Th2COF2 [P2/m] was studied in r2SCAN, on the structure from r2SCAN+rVV10, of the electrons alone, where its index of refraction computed with r²SCAN equals 2.327 and its Δn (r2SCAN) equals 0.344.
MoSbAs [C2/m] was studied in r²SCAN, where its magnetization M equals 0.00 μB per atom.
Within r2SCAN+rVV10, Ga2BeAs2I2 [P-421m] is found to have a crystal density of 4.97 g/cm³, an energy relative to competing phases of 50 meV per atom and a cohesion energy of 3.19 eV per atom.
Ni3Mg5Si4 [Pm] was studied in LDA, where its magnetization M equals 0.00 μB per atom.
Within our DFT code (PBE), Rh/Ru(0001) at 160 °C and 10000 Pa is found to have a lowest ΔE for place exchange with the second layer of 0.35 eV, an E_a(O + H) of 1.18 eV, an OH + H activation energy (E_a) of 0.78 eV and a cleaning time (log10 of the value in seconds) of -0.19.
Within r2SCAN+rVV10, SnAuY [P63mc] is found to have a crystal density of 9.66 g/cm³, an energy relative to competing phases of 38 meV per atom, a cohesion energy of 4.80 eV per atom and a DOS at E_F of 0.12 per eV per atom.
a solid solution of 40 mol% ZnTe in MgTe, Li-doped at a level of 10^20.6 cm⁻³, after growth at 1000 °C with anion share 1 was studied in VASP (PBEsol), where its log10 of the free hole concentration p in cm⁻³ equals 19.95, its log10 of the solid solubility limit in atoms/cm³ equals 21.32 and its μ − μ_sat equals -0.110 eV.
Ga3CuLu [P4/nmm] was studied in r²SCAN, where its magnetization M equals 0.00 μB per atom.
Within our DFT code (PBEsol), InP: InP with 1 Be, 1 Mg and 2 H added, and 2 In removed, structure f51c07 is found to have a ΔE vs. initial structure of 0.39 eV.
Within r2SCAN+rVV10, Te2At [P4/nmm] is found to have a ΔH_f of 0.04 eV per atom.
Within r2SCAN+rVV10, Ni4LaSr [F-43m] is found to have a magnetization M of 0.00 μB per atom.
Within rev-vdW-DF2, Pb6BeI14 [R3] (no spin) is found to have a V/N of 42.2 Å^3/atom.
CuAlO2, doped with 10^17.1 cm⁻³ Mg, grown at 1100 °C with anion share 0.9 and copper share 1 was studied in VASP (PBEsol), where its log₁₀ of the concentration of compensating charges in cm⁻³ equals 16.41 and its μ − μ_sat equals -1.62 eV.
Mo6ZnS8 (010) [P1] was studied in r²SCAN, where its surface energy σ equals 0.44 J m⁻².
Si: silicon with 3 Si removed, in charge state −2, structure d551b6 was studied in our DFT code (PBEsol), where its ΔE vs. initial structure equals -1.34 eV.
ZnIr2B2 [I4/mmm] was studied in r²SCAN, where its V/N equals 11.6 Å^3/atom. When it is measured, the volume is 11.08 Å³/atom (diffraction).
Within HSE, HgBe2F6 [C2/c] is found to have a calculated E_g^dir of 5.53 eV.
AgYSe2 [Pnma] was studied in r2SCAN+rVV10, where its calculated bandgap equals 2.26 eV.
Within r²SCAN, the (10-12) surface of V8Al4C3N [P-3m1] is found to have a surface energy σ of 2.58 J m⁻².
Ir3Ac2Li [R-3m] was studied in GGA-PBE, where its V/N equals 20.3 Å^3/atom.
Within VASP (PBEsol with hybrid band edges), GaAs:Mg ([Mg] = 10^18.4 cm⁻³, growth temperature 1000 °C, anion share 0.7) is found to have a log10 of the free hole concentration p in cm⁻³ of 18.39, a log₁₀ of the concentration of compensating charges in cm⁻³ of 16.58, a log10 of the solid solubility limit in atoms/cm³ of 19.27 and a μ − μ_sat of -0.438 eV.
Within r2SCAN+rVV10, AuAcH2 [Fm-3m] is found to have a V/N of 16.1 Å^3/atom.
Within HSE, Zr2BiF11 [Ibam] is found to have a calculated bandgap of 6.62 eV.
CdPbCl6 [P312] was studied in HSE, where its calculated E_g^dir equals 2.75 eV.
Within GGA-PBE, LaAl2Ge2 [I4/mmm] is found to have a ΔH_f of -0.41 eV per atom.
potassium orthovanadate (K3VO4) [Pnma] was studied in r²SCAN, where its V/N equals 17.4 Å^3/atom. As measured, K3VO4 (I-42m) has a volume of 17.82 Å³/atom (diffraction).
Within r²SCAN, Na3H3O2 [C2/m] is found to have a ΔH_f of -1.13 eV per atom.
Within r2SCAN+rVV10, Cd4In3Ga5S16 [P-4] is found to have a crystal density of 4.16 g/cm³, an energy relative to competing phases of 25 meV per atom and a cohesion energy of 3.58 eV per atom.
Within our DFT code (r2SCAN), ZnTe, doped with 10^20.7 cm⁻³ Cu, grown at 1000 °C with anion share 1 is found to have a log10 of the free hole concentration p in cm⁻³ of 20.67, a log₁₀ of the concentration of compensating charges in cm⁻³ of 18.09, a log10 of the solid solubility limit in atoms/cm³ of 20.68 and a μ − μ_sat of 0.0133 eV.
WBeN2 [P63mc] was studied in r²SCAN, where its rigidity modulus equals 195 GPa and its E-modulus equals 483 GPa.
Ti5CN7He [P4/mmm] (spin-paired calculation) was studied in r²SCAN, where its ΔH_f equals -1.27 eV per atom.
orthorhombic indium monosulfide was studied in r2SCAN+rVV10, where its ΔH_f equals -0.71 eV per atom. Experimentally, InS (Pnnm) has a formation enthalpy of -138 kJ/mol.